Simulation summary

| Formula | Symmetry | Case | measured | Functional | Mean atomic volume [Å³ per atom] |
|---|---|---|---|---|---|
| SnSi4Ge5 | Cm, monoclinic | under uniaxial strain of +1.5% in the [010] direction | - | DFT (PBEsol) | 23 |
| rock-salt hafnium nitride | - | under uniaxial strain of -1% in the [001] direction | unstrained HfN (Fm-3m): volume = 11.53 Å³/atom (diffraction) | DFT (PBE) | 12 |
| TiVO4 | P21/m, monoclinic | under uniaxial strain of -3% in the [010] direction | - | MACE-MPA-0+D3(BJ) (machine-learned potential) | 16 |
| Ni2In-type barium hydride | - | - | BaH2 (Pnma): volume = 18.54 Å³/atom (diffraction) | r2SCAN meta-GGA | 17 |
| rock-salt lutetium monosulfide | Fm-3m, cubic | - | volume = 18.82 Å³/atom (diffraction) | DFT (PBE) | 20 |
| Pd3PtGe2Sn2 | Pm, monoclinic | - | - | SevenNet-l3i5 (machine-learned potential) | 18 |
| Nb2AsP | Imm2, orthorhombic | under uniaxial strain of -1.5% in the [010] direction | - | PET-OMAD-S (machine-learned potential) | 16 |
| Pb2ZrRuO6 | Pmm2, orthorhombic | - | - | DFT (PBE) | 14 |
| TlNaCl2 | P4/mmm | - | - | DFT (PBE) | 26 |
| potassium iodide | Fm-3m, cubic | - | volume = 43.78 Å³/atom (diffraction) | DFT (PBEsol) | 43 |
| NiAs-type manganese selenide | - | under uniaxial strain of +1% in the [1-100] direction | unstrained MnSe (P63mc): volume = 24.70 Å³/atom (diffraction) | DFT (PBE) | 19 |
| Mg2ZnO3 | P-3m1 | - | - | DFT-LDA | 9 |